First-principles data

crystal & symmetry & system & method & remark & result & measured \\
\hline
LiMgFeO3 & Imm2 & -0.75% uniaxial strain along [001] & r2SCAN & - & volume 8.9 Å³/atom & - \\
Fe$_2$AuPdNi$_4$ & P4/mmm & - & HSE06 & - & calculated band gap 0.00 eV & - \\
RbBe$_4$As$_3$ & P4/mmm & - & PBEsol & - & density 4.080 g/cm³; mean distance to the nearest neighbour 2.424 Å; lattice constant a 3.760 Å; lattice constant c 9.970 Å; mean distance from the Rb site to its 20 nearest neighbours 3.752 Å & - \\
InCr4NiSe8 & F-43m & +0.75% uniaxial strain along [001] & r2SCAN & doubtful: the run may have ended in a false, metastable or unconverged electronic or spin state & density of states within about 0.4 eV of the Fermi level 0.279 states/eV per atom; energy relative to the unstrained cell -1.382 meV/atom & - \\
Rb$_2$K$_2$AuBr$_2$Cl & P2/m & - & LDA & doubtful & hole mass (harmonic mean over directions) 1.520 m_e & - \\
Hf5Ni4Ge & P4/mmm & - & PET-OMat-S (machine-learned potential) & without LO-TO splitting & highest zone-center phonon 187 cm-1 & - \\
Si$_2$CN$_4$ & Aea2 & ε_[010] = +1%, uniaxial & DD-RSH-CAM & - & calculated smallest direct gap 7.478 eV & - \\
TaRh$_2$Al$_5$ & I4/mmm & P = 6 GPa & optB86b-vdW & - & volume 14.3 Å³/atom & - \\
ScRh$_4$In$_3$ & Pmmm & - & PET-OMat-S (machine-learned potential) & - & formation energy -0.61 eV/atom & - \\
RuRhNi3Al5 & P4mm & - & SCAN & doubtful: it includes the strain energy of another functional's geometry & formation energy -0.92 eV/atom & - \\
Zr$_2$TiNi$_2$Si$_3$ & Cmc2$_1$ & - & r2SCAN & - & density of states within about 0.4 eV of the Fermi level 0.546 states/eV per atom & - \\
Ta$_2$TiSi$_2$C$_5$ & P3m1 & ordered P3m1 structure with 30% unlike-atom pairs & OFR2 & - & density of states within about 0.4 eV of the Fermi level 0.280 states/eV per atom & - \\
fluorine (F) & Cmce & P = 8 GPa & SCAN+rVV10 & - & calculated band gap 3.74 eV & - \\
LaAu$_4$In$_3$ & P4/mmm & - & HISS & - & calculated band gap 0.00 eV & - \\
Y$_3$Sb$_2$Te & P-3m1 & - & HSE06 & - & volume 29.5 Å³/atom & - \\
TiPt$_2$S$_3$Se$_3$ & P3m1 & - & HSE06+D3(BJ) & doubtful: it includes the strain energy of another functional's geometry & formation energy -0.74 eV/atom & - \\
1T-palladium diselenide & - & ε_[0001] = -2.4%, uniaxial & r2SCAN & - & volume 20.2 Å³/atom & unstrained PdSe2 (Pbca): volume = 21.20 Å³/atom (diffraction) \\
Sc$_3$PtAu$_2$ & P4/mmm & - & HSE06 & - & calculated band gap 0.00 eV & - \\
ordered Ba$_{0.5}$Sr$_{0.5}$Al$_2$S$_4$ & C222 & +1% equibiaxial strain in (100) & TPSSh & - & calculated band gap 4.83 eV & - \\
AgBiTe & C2/c & - & r2SCAN & - & volume 30.4 Å³/atom & - \\
lead zirconate (PbZrO$_3$) & R-3c & shear strain of +4.5% between the [1-100] and [0001] directions & HSE06 & - & calculated smallest direct gap 3.507 eV; median energy of the optical transitions 7.732 eV; energy relative to the unstrained cell 4.093 meV/atom; shear stress 2.744 GPa & - \\
octasulfur monoxide (S$_8$O) & Pca2$_1$ & - & MACE-MPA-0+D3(BJ) (machine-learned potential) & - & volume 24.7 Å³/atom & volume = 23.66 Å³/atom (diffraction) \\
ordered TaPdAl$_{0.5}$In$_{0.5}$ & P-4m2 & - & MS1 & doubtful & electron effective mass 0.31 m_e & - \\
TlVF$_8$ & Amm2 & ε_[001] = +2%, uniaxial & HSE06 & - & calculated smallest direct gap 4.171 eV; energy relative to the unstrained cell 0.365 meV/atom; uniaxial stress, positive in tension 0.598 GPa & - \\
Li$_2$HCl & R-3m & +2% equibiaxial strain in (0001) & WC & - & electron effective mass 0.47 m_e & - \\
ordered SrMgSi$_{0.5}$Ge$_{0.5}$ & Pmc2$_1$ & - & MACE-MPA-0 (machine-learned potential) & - & shear modulus (Hill average) 28.62 GPa; Young's modulus (Hill average) 70.12 GPa; Poisson's ratio (Hill average) 0.225; longitudinal speed of sound in a polycrystal 4.806 km/s; transverse speed of sound in a polycrystal 2.863 km/s; elastic Debye temperature 319.6 K & - \\
ZrNbPd$_{12}$Sb$_2$ & I4/mmm & - & PBEsol+DMFT & - & largest lasting moment of a d shell in the paramagnet 0.147 μB; largest instantaneous moment of a d shell 1.738 μB; mass enhancement of the quasiparticles 1.062 & - \\
Ba$_3$HfMn$_2$O$_9$ & P-3m1 & shear strain of +4.5% between the [0001] and [11-20] directions & PBEsol & - & largest spin moment on one atom 2.539 μB; energy relative to the unstrained cell 8.515 meV/atom; shear stress 4.913 GPa & - \\
TiCd$_3$ & Pmmn & - & revTPSS & - & density of states within about 0.2 eV of the Fermi level 0.922 states/eV per atom & - \\
LaCuO3 & R-3c & +1% biaxial strain in the (0001) plane, other dimensions held & SevenNet-0 (machine-learned potential) & - & energy relative to the unstrained cell 2.459 meV/atom; mean in-plane stress, positive in tension 3.294 GPa & - \\
C22H24Te4 & P-1 & - & LDA & - & hole mass (harmonic mean over directions) 3.466 m_e & - \\
Ba$_4$Pd & Fdd2 & - & LDA & - & calculated band gap 0.00 eV & - \\